B1 lithium chloride was studied in DFT (LDA), where its atomic volume equals 15 Å^3/atom. In the lab, it shows a volume of 17.00 Å³/atom (diffraction).

niobium tungsten carbide (NbW3C4) [Imm2] (under biaxial strain of -3% in the (100) plane) was studied in MACE-MPA-0 (machine-learned potential), where its atomic volume equals 10 Å^3/atom.

Within DFT-PBEsol, zinc antimonide (Zn5Sb) [R32] is found to have an atomic volume of 19 Å^3/atom.

lead tin selenide (Pb2SnSe3) [Fmmm] was studied in DFT-PBEsol, where its atomic volume equals 28 Å^3/atom.

rhombohedral potassium niobate [R3m] was studied in DFT-r2SCAN, where its atomic volume equals 13 Å^3/atom. As measured, KNbO3 (P4mm) has a volume of 12.98 Å³/atom (diffraction).

Within MACE-MPA-0 (machine-learned potential), SrCaTiO4 [I4mm] is found to have an atomic volume of 13 Å^3/atom.

Within DFT-PBEsol, MoVNb2Ta2N6 [P-6] (+2% axial strain in the [0001] direction) is found to have an atomic volume of 11 Å^3/atom.

beta-lithium orthovanadate was studied in SevenNet-0 (machine-learned potential), where its atomic volume equals 11 Å^3/atom. In experiments on it, the volume is 10.65 Å³/atom (diffraction).

MoRu [P-6m2] was studied in DFT-PBE, where its atomic volume equals 15 Å^3/atom.

PbCdTe2 [R3m] was studied in DFT-PBE, where its atomic volume equals 42 Å^3/atom.

Within DFT-PBE, Sb2GaAs3 [I-4m2] is found to have an atomic volume of 30 Å^3/atom.

ordered Ge0.5Si0.5C [P-4m2] was studied in r2SCAN+SOC, where its atomic volume equals 11 Å^3/atom.

NiMgKO6I [P312] (under biaxial strain of +1.2% in the (0001) plane) was studied in CHGNet 0.3.0+D3(BJ) (machine-learned potential), where its atomic volume equals 15 Å^3/atom.

Sn7Si [Cm] was studied in PET-MAD-S 1.6 (machine-learned potential), where its atomic volume equals 33 Å^3/atom.

In4AlAs2Sb3 [R3m] was studied in DFT-r2SCAN, where its atomic volume equals 31 Å^3/atom.

pyrite-type platinum diphosphide [Pa-3] was studied in DFT-PBEsol, where its atomic volume equals 15 Å^3/atom. In the lab, it shows a volume of 15.40 Å³/atom (diffraction).

Within DFT-PBEsol, lithium calcium nitride (Li4CaN2) [I4_1/amd] is found to have an atomic volume of 13 Å^3/atom.

MgTiCo6C2 [P4/mmm] was studied in DFT-PBEsol, where its atomic volume equals 10 Å^3/atom.

Within PET-MAD-S 1.6+D3(BJ) (machine-learned potential), hafnium platinum sulfide (HfPtS4) [P2/m] (+1.5% axial strain in the [100] direction) is found to have an atomic volume of 21 Å^3/atom.

Within EAM (force field), Cu2Al3 intermetallic [Immm] (+0.8% axial strain in the [100] direction) is found to have an atomic volume of 13 Å^3/atom.

tantalum rhenium selenide (TaReSe4) [P-6m2] (at 2 GPa) was studied in PBE+D3(BJ), where its atomic volume equals 20 Å^3/atom.

Al2AsSb [P-4m2] was studied in DFT-PBE, where its atomic volume equals 21 Å^3/atom.

HgPbSeTe [R3m] (at 1.5 GPa) was studied in DFT (LDA), where its atomic volume equals 26 Å^3/atom.

LaPd2 intermetallic [P6/mmm] was studied in DFT-PBEsol, where its atomic volume equals 22 Å^3/atom.

beryllium cadmium sulfide (Be4CdS5) [I-4m2] was studied in SevenNet-0 (machine-learned potential), where its atomic volume equals 16 Å^3/atom.

hafnium zirconium tantalum nitride (HfZrTaN3) [P-3m1] was studied in PET-OMat-S (machine-learned potential), where its atomic volume equals 11 Å^3/atom.

Within DFT-PBE, chromium iron oxide (CrFeO3) [R3c] is found to have an atomic volume of 10 Å^3/atom.

Within DFT-r2SCAN, SnSi2CGe2 [P3m1] (under biaxial strain of -1% in the (0001) plane) is found to have an atomic volume of 19 Å^3/atom.

Within DFT-PBE, ordered Ge1.5Si1.5N4 [P-6] (at 20 GPa) is found to have an atomic volume of 11 Å^3/atom.

Within SevenNet-l3i5+D3(BJ) (machine-learned potential), In2GeSiO7 [Cm] (+1.5% uniaxial strain along [100]) is found to have an atomic volume of 13 Å^3/atom.

gallium aluminum arsenide (Ga2AlAs3) [P3m1] (-1% axial strain in the [11-20] direction) was studied in DFT-PBEsol, where its atomic volume equals 23 Å^3/atom.

Within DFT-PBEsol, Ta3Re7 [P3m1] (at 4 GPa) is found to have an atomic volume of 15 Å^3/atom.